At the r²SCAN level, lithium cuprate in Immm shows a maximum spin magnetic moment on a single atom of 0.597 Bohr magnetons. As measured, it has an ordered moment of 0.92 μB (for Cu, very low temperature).

According to PBE, a thin (010)-oriented layer of NiCu2 (about 7 Å thick, with Ag for the outermost Cu) has a maximum spin magnetic moment on a single atom of 0.218 Bohr magnetons.

According to LDA, the (111) surface of Fe3Ge in Pm-3m (6.3 Å film) has a maximum spin magnetic moment on a single atom of 2.480 Bohr magnetons.

According to PBEsol, zircon-type terbium vanadate has a maximum spin magnetic moment on a single atom of 5.849 Bohr magnetons.

At the PW91 level, the (001) surface plane of C38-type manganese aluminum germanide (5.8 Å film) shows a maximum spin magnetic moment on a single atom of 2.146 Bohr magnetons.

At the PBE level, a Nb dopant on a Zr site (Nb_Zr) in HfTiZr2O8 in Fmm2 (1 in 4) (remark: doubtful) shows a maximum spin magnetic moment on a single atom of 0.559 Bohr magnetons.

At the rVV10 level, chromium sulfur bromide in Pmmn shows a maximum spin magnetic moment on a single atom of 2.695 Bohr magnetons. Experiment gives it an ordered moment of 3.09 μB (orthorhombic FeOCl-type, for Cr, 1.8 K, neutron powder diffraction).

At the PBE level, a 2D sheet of tolbachite (cupric chloride) in C2/m (2 layers) shows a maximum spin magnetic moment on a single atom of 0.509 Bohr magnetons.

According to PBE, MoTa3O8 in Cm (remark: doubtful) has a maximum spin magnetic moment on a single atom of 1.029 Bohr magnetons.

According to PBE+U, the (110) surface plane of manganese pyrovanadate in C2/m (5.0 Å film) has a maximum spin magnetic moment on a single atom of 4.579 Bohr magnetons.

According to PBE, a Ga dopant on a Ge site (Ga_Ge) in ilmenite-type zinc metagermanate (1 in 8) has a maximum spin magnetic moment on a single atom of 0.073 Bohr magnetons.

At the WC level, TiBiRu2O6 in R3 shows a maximum spin magnetic moment on a single atom of 0.002 Bohr magnetons.